Rb2CrCl5·H2O (Pnma): theory against experiment

Volume. Calculations give 22.45 Å³/atom with r2SCAN+U. In the lab it is 21.94 Å³/atom (295 K, diffraction) and 21.66 Å³/atom (168 K, diffraction).